Simulation summary

Formula & Space group & Case & Method & Volume per atom [Å³ per atom] & experimental value \\
\hline
tetragonal FeCuSb & P4/nmm, #129 & - & r²SCAN & 15.9 & - \\
tetragonal Y$_2$CuO$_2$Se$_2$ & P$\bar{4}$m2, #115 & - & PBE & 18.3 & - \\
tetragonal CaMgTe$_2$ & I$\bar{4}$2d, #122 & - & r2SCAN+rVV10 & 38.1 & - \\
trigonal HgTiTe$_2$ & P$\bar{3}$m1, #164 & - & r²SCAN & 30.6 & - \\
orthorhombic RbNaSe$_3$ & Cmc2$_1$, #36 & spin polarisation off & r2SCAN+rVV10 & 29.3 & - \\
rhombohedral MgSiN$_2$ & R$\bar{3}$m, #166 & - & r2SCANh & 8.3 & - \\
monoclinic NaAgP$_2$S$_6$ & C2, #5 & - & HSE06 & 24.1 & - \\
YAlF6 & P4122 & - & PBE0 & 19.4 & - \\
trigonal CsTl$_2$F$_3$ & P3$_1$, #144 & - & r²SCAN & 25.9 & - \\
cubic Li$_2$ZnGe & F$\bar{4}$3m, #216 & - & r²SCAN & 14.2 & volume 14.28 Å³/atom (diffraction) \\
hexagonal NaSrN & P$\bar{6}$2m, #189 & - & r²SCAN & 16.8 & - \\
orthorhombic CeCoAl & Pnma, #62 & - & r²SCAN & 18.3 & - \\
monoclinic KY(SO$_4$)$_2$ & C2, #5 & - & r²SCAN & 14.1 & - \\
monoclinic (CNCl)(CCl$_4$) & Cc, #9 & - & r2SCAN+D4 & 25.4 & - \\
cubic Sb$_4$Si$_3$O$_{12}$ & P$\bar{4}$3m, #215 & - & PBE & 25.5 & - \\
cubic CsAuHg & F$\bar{4}$3m, #216 & - & PBE & 53.3 & - \\
hexagonal LiSrAs & P$\bar{6}$m2, #187 & - & r²SCAN & 24.1 & LiSrAs (Pnma): volume 23.13 Å³/atom (295 K, diffraction) \\
monoclinic PtRh$_2$O$_4$ & P2$_1$/c, #14 & - & r²SCAN & 11.1 & - \\
orthorhombic CaRuRh$_2$B$_2$ & Cmmm, #65 & - & r²SCAN & 13.0 & - \\
hexagonal Cs$_2$NaMoF$_6$ & P$\bar{6}$m2, #187 & - & r²SCAN & 18.1 & - \\
Cs2NaLuCl6 & R-3m & - & r2SCAN+rVV10 & 29.9 & - \\
tetragonal ScNiBC & P4/nmm, #129 & - & r2SCAN+rVV10 & 10.6 & - \\
tetragonal CsAs$_4$F$_{13}$ & I$\bar{4}$, #82 & - & PBE & 19.0 & volume 17.10 Å³/atom (200 K, diffraction) \\
tetragonal ordered Cd$_{0.5}$Zn$_{0.5}$Se & I$\bar{4}$2d, #122 & - & r2SCAN+rVV10 & 25.2 & - \\